| formula | symmetry | case | method | remark | result | experiment |
|---|---|---|---|---|---|---|
| BaSrZr₂O₆ | No. 38 | Amm2 starting geometry | SevenNet-l3i5 (machine-learned potential) | - | formation energy from the elements -3.21 eV atom⁻¹ | - |
| Sc4InBN6 | Cm | - | PET-OMAD-S (machine-learned potential) | - | volume 11.2 Å³ per atom | - |
| In₆P₅As | No. 21 | biaxial ε∥ = -2.4%, (001) plane | DFT (PBE) | - | lowest zone-center optical phonon frequency (negative if imaginary) 54.97 1/cm | - |
| zinc-blende GaAs | F-43m | +1% biaxial strain in the (001) plane | DFT-LDA | - | volume 22.4 Å³ per atom | unstrained GaAs (F-43m): volume 22.59 Å³/atom (diffraction) |
| SrLa₂SnO₆ | No. 14 | - | DFT (PBEsol) | - | formation energy from the elements -2.76 eV atom⁻¹ | - |
| boron nitride | No. 187 | - | rev-vdW-DF2 | - | lowest zone-center optical phonon frequency (negative if imaginary) 48.84 1/cm | - |
| PbGeTi2O6 | P4/mmm | on the lattice of PbGeHf2O6 | DFT (PBEsol) | doubtful | electron effective mass m* 0.73 m0 | - |
| alpha-titanium monoxide | - | biaxial ε∥ = -2%, (001) plane | GFN1-xTB (tight binding) | doubtful: it relaxed to a cell whose proportions differ from the given one's by over 8% | volume 10.6 Å³ per atom | unstrained TiO (C2/m): volume 10.80 Å³/atom (diffraction) |
| Si₇C | No. 12 | biaxial ε∥ = +0.75%, (001) plane | r2SCAN meta-GGA | - | density of states N(E) averaged over approximately EF ± 0.4 eV 0.062 states/eV per atom; strain energy 1.501 meV/atom; average in-plane stress (σxx + σyy)/2 (tensile > 0) 1.798 GPa | - |
| Co₃Al₂GeO₈ | No. 44 | uniaxial [100] strain of -0.75% | HSE06 hybrid DFT | - | total magnetic moment per atom 0.21 μB/atom | - |
| Cu₂PbO₂ | No. 15 | +3.38% shear deformation between [001] and [010] | r2SCAN meta-GGA | - | average nearest-neighbor distance ⟨dNN⟩ 1.934 Å; shortest center-to-vertex distance in the Pb coordination polyhedron 2.274 Å; distance from lead to the furthest atom in its first coordination sphere 2.499 Å | - |
| NiCoO₂ | No. 166 | - | MACE-MPA-0 (machine-learned potential) | - | volume 10.5 Å³ per atom | - |
| InGaNAs | No. 25 | - | MACE-MPA-0 (machine-learned potential) | doubtful: it relaxed to a cell whose proportions differ from the given one's by over 8% | θD from the mean sound velocity 239.5 K | - |
| Pd₃Ni₄ | No. 160 | ↑↓↑↓ spin stacking of (112̄0) planes | DFT-LDA | doubtful: it includes the strain energy of another functional's geometry | relative energy E_rel (FM-initialized state taken as zero) 59.37 meV per Ni atom | - |
| SnGe₄Si | No. 156 | biaxial ε∥ = -0.75%, (112̄0) plane | DFT (PBE) | - | volume 25.0 Å³ per atom | - |
| La5Re3NiO16 | P-1 | - | PBE+U | - | maximum atom-resolved spin moment 1.770 μB | - |
| SiGe | Pmma | +1.2% biaxial strain in the (100) plane | GFN1-xTB (tight binding) | - | strain energy 3.076 meV/atom; average in-plane stress (σxx + σyy)/2 (tensile > 0) 1.752 GPa | - |
| KCuO | No. 139 | - | DFT (PBEsol) | - | formation energy from the elements -0.99 eV atom⁻¹ | - |
| Al2NP | P3m1 | - | DFT (PBEsol) | - | volume 14.9 Å³ per atom | - |
| Fe₃Co₂Pd | No. 65 | - | DFT (PBE) | - | cell parameter a 4.018 Å; length of lattice vector b 11.94 Å; unit-cell parameter c 3.105 Å; ρ 8.739 g/cc; average nearest-neighbor distance ⟨dNN⟩ 2.479 Å | - |
| wurtzite ZnS | P63mc | -0.8% biaxial strain in the (0001) plane | GLLB-SC | - | calculated minimum vertical band gap 3.825 eV | unstrained ZnS (2H, P63mc): band gap 3.91 eV (2 K, gap at Gamma) |
| vacancy-ordered double perovskite Cs2TeCl6 | Fm-3m | -1% biaxial strain in the (001) plane | DFT-LDA | - | electron effective mass m* 0.61 m0 | - |
| NbW2ReS8 | Pmm2 | +1.6% uniaxial strain along [001], other dimensions held | GFN1-xTB (tight binding) | doubtful: it relaxed to a cell whose proportions differ from the given one's by over 8% | harmonic mean of the directional hole effective masses 0.650 m0; strain energy 2.129 meV/atom; uniaxial stress σ (positive in tension) 2.528 GPa | - |
| HfTi₂VO₈ | No. 6 | uniaxial [100] strain of +2.4%, laterally clamped | DFT (PBEsol) | - | total magnetic moment per atom 0.08 μB/atom | - |